Calculated properties

compound, space group, case, method, remark, result, lab value
LaFCl2, P63/mmc, -1.6% biaxial strain in the (0001) plane, HSE06+D3, -, cell volume per atom 24.0 A^3/atom, -
ε-FeSi, -, at p = 8 GPa, r²SCAN, without LO-TO splitting, highest Γ-point phonon frequency 512 cm^-1, "FeSi (cubic B20, P213) at ambient pressure: highest zone-centre phonon 436 cm⁻¹ (Raman scattering)"
BaSrCuAsO, Pm, "64% unlike-species pairs, Pm ordering", GGA-PBEsol, doubtful: a label or description may not fit the structure that was computed, total energy with respect to the Pm configuration with 57% unlike-atom pairs 5.503 meV/atom, -
FePd5, Cmmm, -, EAM (force field), -, K0 198 GPa, -
ordered HfSb0.5As0.25P0.25, P-3m1, -, WC, -, N(E) within ~0.2 eV of EF 0.228 states/eV per atom, -
Li2ZnGeS4, C2, -, r²SCAN, -, calculated bandgap 3.12 eV, "Li2ZnGeS4 (α, orthorhombic): band gap 4.07 eV"
SnZn3Se3Te, R3m, -, MACE-MPA-0 (machine-learned potential), without LO-TO splitting, highest Γ-point phonon frequency 215 cm^-1, -
Pb4PSbBr2, P2/m, -, PET-OMat-S (machine-learned potential), -, frequency of the lowest Γ-point optical mode (negative values denote imaginary frequencies) 11.75 cm^-1, -
MgZr3P, Pm-3m, -, r²SCAN, -, cell volume per atom 23.6 A^3/atom, -
BaNbS3, Pm-3m, +1.5% (001) biaxial strain, PET-MAD-S 1.6 (machine-learned potential), -, cell volume per atom 23.8 A^3/atom, -
gamma-MnS, -, at p = 1.5 GPa, PET-OMat-S (machine-learned potential), not the ground state, cell volume per atom 22.1 A^3/atom, MnS (F-43m) at ambient pressure: volume 21.95 Å³/atom (diffraction)
RuFe3Zn4, P4/mmm, -, PET-OMat-S (machine-learned potential), without LO-TO splitting, highest Γ-point phonon frequency 247 cm^-1, -
Ni7Ge, P-6m2, -, r²SCAN, doubtful, single-crystal elastic constant C44 60.58 GPa; VRH Poisson's ratio 0.328; vL (polycrystal) 5.831 km s⁻¹; transverse elastic wave velocity in the polycrystal 2.951 km s⁻¹; θD^el 445.3 K, -
TaW4Mo4, I4/mmm, -, r²SCAN, -, cell volume per atom 16.0 A^3/atom, -
Cs2Cu2ZrTe4, C222, -, B1WC, -, threshold energy for strong absorption (10 per micrometer) 2.626 eV; R at 589 nm 23.95 %; 589 nm refractive index 2.917; extinction coefficient κ (λ = 589 nm) 0.023; 193 nm refractive index 1.899; extinction coefficient κ (λ = 193 nm) 1.484, -
CBrAs, R3m, -1% (0001) biaxial strain, TASK, -, mh* (harmonic average over directions) 1.578 mₑ, -
MnInAl2, I4/mmm, -, HSE12s, -, N(E) within ~0.2 eV of EF 0.369 states/eV per atom; spin polarisation in the vicinity of the Fermi level -14.01 %; largest atomic spin magnetic moment 4.521 Bohr magnetons, -
Sc3PtMn2, P4/mmm, -, HSE, -, cell volume per atom 19.5 A^3/atom, -
Sc5AsBi4, Immm, -, GGA-PBEsol, -, cell volume per atom 24.9 A^3/atom, -
Y2Ni4AlGe3, P-4m2, -, GGA-PBEsol, -, single-crystal elastic constant C33 194.0 GPa; single-crystal elastic constant C44 64.92 GPa; VRH Poisson's ratio 0.318; vL (polycrystal) 5.464 km s⁻¹; transverse elastic wave velocity in the polycrystal 2.825 km s⁻¹; θD^el 377.8 K, -
BiSe2, P-1, at p = 2 GPa, HSE06+D3(BJ), -, calculated bandgap 0.77 eV, -
Ti6Ge2Si, P-62m, -, SCAN, -, N(E) within ~0.2 eV of EF 0.535 states/eV per atom, -
Cs2BiSbO4, C2, -, MACE-MPA-0+D3(BJ) (machine-learned potential), doubtful: it relaxed to a cell whose proportions differ from the given one's by over 8%, cell volume per atom 23.6 A^3/atom, -
HgTeSe2, C2/m, -, optB88-vdW, -, frequency of the lowest Γ-point optical mode (negative values denote imaginary frequencies) 41.03 cm^-1, -
w-AlN, -, -, GGA-PBEsol, -, me* 0.30 mₑ, -
Cr2N, P42/mnm, -, AM05, -, N(E) within ~0.2 eV of EF 1.184 states/eV per atom, -
Gd2Fe2O3Se2, I4/mmm, -, GGA-PBEsol, -, E_f -1.95 eV per atom, -
GeTiO3, P4mm, on the lattice of GeZrO3, GGA-PBEsol, -, calculated bandgap 1.63 eV, -
Ta7Cr, I4/mmm, -, GGA-PBEsol, -, frequency of the lowest Γ-point optical mode (negative values denote imaginary frequencies) 98.41 cm^-1, -
Au2Al, Immm, in the unit cell of Cd2Al, HSE, -, N(E) within ~0.2 eV of EF 0.305 states/eV per atom; mean Fermi speed 11.52 10⁵ m/s, -
MgSc5Ni3Au3, Imm2, -, r²SCAN, -, calculated bandgap 0.00 eV, -
C6N4, P21/c, +1.6% biaxial strain in the (010) plane, MVS, -, me* 1.47 mₑ, -